Computed values

Formula	Symmetry	System	Functional	Remark	Result	lab value
Sr2CuWO6	C2/m	-	r²SCAN	-	largest on-site spin moment 0.694 Bohr magnetons	Sr2CuWO6 (I4/m): ordered moment = 0.57 μB (for Cu, at 3 K, by neutron diffraction, on a powder)
EuFCl	No. 129	uniaxial strain ∥ [001]: +2%	r²SCAN	-	largest on-site spin moment 6.598 Bohr magnetons; strain energy per atom 1.005 meV/atom; σ_uniaxial (tensile > 0) 1.000 GPa	-
BiGa2FeO6	No. 146	using the BiIn2FeO6 cell parameters	PBEsol+SOC	-	largest on-site spin moment 3.918 Bohr magnetons; highest atom-resolved orbital moment mL in absolute value 0.024 Bohr magnetons	-
MgVO3	No. 148	alternating spin-up and spin-down (10-10) planes	PBEsol	doubtful: the cells may be in different spin or electronic states, so their differences needn't come from the stated change	largest on-site spin moment 0.000 Bohr magnetons; energy relative to the ferromagnetically initialized configuration -29.19 meV per V atom	-
Fe7InCN	No. 216	-	HSE06	-	largest on-site spin moment 3.163 Bohr magnetons	-
CsScMnI6	No. 149	(0001)-plane biaxial strain: -1.5%	LDA	-	largest on-site spin moment 4.505 Bohr magnetons	-
Na2AuCoO4	No. 6	under 4 GPa	vdW-DF-C09	-	largest on-site spin moment 1.487 Bohr magnetons	-
Eu2H3Cl	No. 164	(0001)-plane biaxial strain: +1.6%	LDA+U	-	largest on-site spin moment 6.740 Bohr magnetons	-
Li2MnSiSe4	No. 121	-	PBEsol+SOC	-	largest on-site spin moment 4.269 Bohr magnetons; highest atom-resolved orbital moment mL in absolute value 0.019 Bohr magnetons	-
nickel niobate	No. 65	-	PBEsol	not the ground state	largest on-site spin moment 1.487 Bohr magnetons	-
BaVO3	No. 221	uniaxial strain ∥ [111]: +3%	WC	doubtful	largest on-site spin moment 0.013 Bohr magnetons	-
ilmenite-type MnGeO3	R-3	-1.5% biaxial strain in the (0001) plane	r2SCAN+rVV10	-	largest on-site spin moment 4.493 Bohr magnetons	unstrained MnGeO3 (R-3): ordered moment = 4.6 μB (for Mn, 4.2 K, time-of-flight neutron powder diffraction)